First-principles data

r2SCAN+rVV10 predicts that the (001) surface of Nd2BiN (P4/nmm) has a surface energy per unit area of 0.5 J/m^2.
HSE06 with spin-orbit coupling predicts that BiGa₁₆As₁₁P₄ (I-42m) has a CB-edge spin splitting Δ_c from HSE06 of 0.000 meV, a CBM k-linear spin-splitting strength (HSE06+SOC) of 0.00 eV Å, a Rashba contribution to the spin texture at the conduction band edge (HSE06) of 0.00 %, a HSE06 VBM valley splitting of 0.000 meV and a HSE06+SOC band gap indirectness (E_dir − E_g) of 0.00 eV.
r2SCAN+rVV10 predicts that Ca3Pd4Bi8 (Pbam) has a net magnetization of 0.0 μ_B/atom.
r2SCAN meta-GGA predicts that Cu₂AgAsTe₄ (I-42m) has a G of 19 GPa and a Young's modulus E of 50 GPa.
r2SCAN+U gives a (10-1)-oriented AlNi₃LiO₅ surface (C2/m) a surface energy per unit area of 1.2 J/m^2.
r2SCAN meta-GGA predicts that a neutral Zn vacancy in TiPtZn2 (F-43m) (Zn-rich) has a defect formation enthalpy ΔH_f of 0.3 eV.
DD-RSH-CAM with spin-orbit coupling gives ordered Mg₀.₂₅Zn₀.₇₅Te (I-42m) a calculated VBM–CBM gap of 2.7 eV. When Mg0.25Zn0.75Te (alloy, F-43m) is measured, the band gap is 2.4 eV (UV-vis-NIR transmittance).
r2SCAN+rVV10 gives SnIn₂Se₄ (Cc) a volume per atom of 29 Å³/atom.
DFT-LDA gives Sc4HfN4 (I4/m) a formation energy of -2.0 eV atom⁻¹.
r2SCAN meta-GGA gives a (112)-oriented ordered Ge₀.₅Si₀.₅S₂ surface (I-4) a surface energy per unit area of 0.6 J/m^2.
r2SCAN meta-GGA predicts that Cd₅Au (P-62m) has a volume per atom of 20 Å³/atom.
r2SCAN meta-GGA predicts that Co₁₅Mn₂Ce₂ (R-3m) has a maximum magnetic moment on an individual atom of 3.49 μ_B, a saturation magnetization of 1.38 T and a magnitude of the spin polarization at the Fermi level of 55 %.
r2SCAN meta-GGA predicts that Pr₂C₃N₆ (C2/m) has a mass per unit volume of 4.18 g/cc and a decomposition energy (negative if stable) of -318 meV/atom.
r2SCAN meta-GGA gives PbZr₃N (Cmcm) a net magnetization of 0.0 μ_B/atom.
r2SCANh predicts that Mg₁₆OSe₈S₇ (I-42m) has a formation energy of -1.6 eV atom⁻¹.
r2SCAN meta-GGA gives Ag₂Li₂Ge (R-3m) a mass per unit volume of 6.37 g/cc, a decomposition energy (negative if stable) of 53 meV/atom, a cohesive energy per atom of 2.76 eV atom⁻¹ and a total DOS at the Fermi energy of 0.22 per eV per atom.
r2SCAN meta-GGA gives a neutral Mn vacancy in Fe₃MnZr₂ (R-3m) (Mn-rich regime) a defect formation enthalpy ΔH_f of 2.9 eV.
r2SCAN+rVV10 gives a (110)-oriented In₃Hg₈K₃ surface (Immm) a surface energy per unit area of 0.5 J/m^2.
r2SCAN meta-GGA gives V₂₄ZnSr₁₁O₇₂ (Pm) a formation energy of -2.8 eV atom⁻¹.
G0W0 with spin-orbit coupling gives Pb₂K₂O₃ (I2₁3) a calculated VBM–CBM gap of 2.3 eV.
r2SCAN meta-GGA predicts that a neutral Zn vacancy in ordered Mg₀.₇₅Zn₀.₂₅Se (P-43m) has a vacancy-induced change in total magnetic moment of 2 μ_B.
the study of doping limits (r2SCAN, against HSE06's band edges) predicts that Mg2ZnAs2 (P3m1) has an n-type pinning energy below the CBM of 0.20 eV and a p-type Fermi-level pinning energy above the valence-band maximum of -0.38 eV.
HSE06 hybrid DFT predicts that Y₂SrSe₄ (Pnma) has a calculated min. direct gap of 2.21 eV and a calculated fundamental gap including spin–orbit effects of 2.13 eV.
r2SCAN meta-GGA predicts that a (10-10)-oriented TiZr₂N surface (P6₃/mmc) has a surface energy per unit area of 1.8 J/m^2.
r2SCAN+rVV10 gives WHfO₄ (Cmmm) a formation energy of -2.8 eV atom⁻¹.
r2SCAN+rVV10 gives In₂NaPSe₂ (I-4m2) a bulk modulus B of 42 GPa.
r2SCAN meta-GGA gives Ga₃RuZr₂ (P6₃/mmc) a formation energy of -0.6 eV atom⁻¹.
HSE06 with spin-orbit coupling gives BiAsTe₃ (P2₁/m) a minimum direct gap minus fundamental gap from HSE06 with spin-orbit coupling of 0.14 eV and a SOC-induced band gap narrowing (HSE06) of 0.48 eV.
HSE06, as a correction to r2SCAN gives a (0001)-oriented SnCaO₃ surface (R-3) an electron affinity (EA) from the HSE06 hybrid functional of 0.30 eV and an IP (HSE06, most stable facet) of 5.16 eV. Experimentally, SnCaO3 (Pnma) has an ionisation energy of 8.207 eV (film, 17 nm, in situ UPS).
r2SCAN meta-GGA gives Dy4RuTe (Pnma) a bulk modulus B of 62 GPa.
r2SCAN meta-GGA predicts that a (01-15)-oriented NiFe₄ surface (R-3m) has a r²SCAN adsorption energy E_ads of molecularly adsorbed H₂ of -0.24 eV.
r2SCAN+rVV10 predicts that a (110)-oriented Au₇Rh surface (Fm-3m) has a surface energy per unit area of 1.6 J/m^2.